{"formula": "Sn2LaKSe6", "sg": "P4/mmm", "xc": "PW91", "E_f [eV/atom]": -0.83}
{"formula": "SnGeSi14", "sg": "P-42m", "xc": "PET-OMat-S (machine-learned potential)", "wavenumber of the lowest-lying optical phonon at the Brillouin zone centre (negative if imaginary) [cm⁻¹]": 88.04}
{"formula": "Sn2Au3Pd3", "sg": "Pmm2", "case": "(001) biaxial strain, ε = -0.8%", "xc": "r²SCAN", "cell length a [Å]": 4.657, "b [Å]": 5.910, "lattice parameter c [Å]": 5.042, "density ρ [g/cm³]": 13.73, "average nearest-neighbor distance [Å]": 2.835, "shortest Pd–neighbor distance in the first coordination shell [Å]": 2.809}
{"formula": "Ge2STe", "sg": "Pm", "case": "+1.5% shear strain between [001] and [010]", "xc": "GGA-PBEsol", "elastic strain energy [meV/atom]": 0.174, "shearing stress (τ) [GPa]": 0.156}
{"formula": "Ta2TiZrSi2", "sg": "Amm2", "xc": "r²SCAN", "E_f [eV/atom]": -0.23}
{"formula": "GeBiGaSe4", "sg": "I-4m2", "case": "under 3 GPa pressure", "xc": "GGA-PBE", "density of states at the Fermi level [states/eV per atom]": 0.305}
{"formula": "Ga2In3P3As2", "sg": "R3m", "case": "under 1 GPa pressure", "xc": "GGA-PBE", "mean atomic volume [A^3/atom]": 25.2}
{"formula": "Cs3Cl2Br", "sg": "Immm", "xc": "vdW-DF-cx", "remark": "doubtful", "mh* (harmonic average over directions) [m0]": 1.661}
{"formula": "ScSe", "sg": "P6_3mc", "xc": "DFT-LDA", "mean atomic volume [A^3/atom]": 25.3, "experiment": "ScSe (Fm-3m): volume = 20.09 Å³/atom (diffraction)"}
{"formula": "PdCo3", "sg": "Pm-3m", "xc": "GGA-PBE", "Debye temperature (elastic) [K]": 451.6}
{"formula": "Zr3N", "sg": "R-3c", "case": "(0001) biaxial strain, ε = -2.25%", "xc": "r²SCAN", "density of states at the Fermi level [states/eV per atom]": 0.801, "elastic strain energy [meV/atom]": 15.66, "mean in-plane stress σ∥ (positive = tensile) [GPa]": -6.191}
{"formula": "Sn3SiSe8", "sg": "P-3m1", "case": "(0001) biaxial strain, ε = -2.25%", "xc": "PET-MAD-S 1.6+D3(BJ) (machine-learned potential)", "mean atomic volume [A^3/atom]": 24.3}
{"formula": "Cd3S2Se", "sg": "P3m1", "xc": "DFT-LDA", "calculated band gap [eV]": 0.45}
{"formula": "Al2Ru", "sg": "P-3m1", "case": "using the CoAl2 cell parameters", "xc": "DFT-LDA", "density of states N(E) averaged over approximately EF ± 0.2 eV [states/eV per atom]": 0.585, "average Fermi velocity [10⁵ m/s]": 5.090}
{"formula": "CSiO4", "sg": "Cmmm", "xc": "GGA-PBE", "remark": "doubtful", "mh* (harmonic average over directions) [m0]": 2.496}
{"formula": "NbW3S8", "sg": "P-6m2", "case": "+2.4% biaxial strain in the (0001) plane", "xc": "revPBE", "remark": "doubtful: the average over energy may be far from the value at the Fermi level itself, and can even change the other way", "density of states N(E) averaged over approximately EF ± 0.4 eV [states/eV per atom]": 0.191}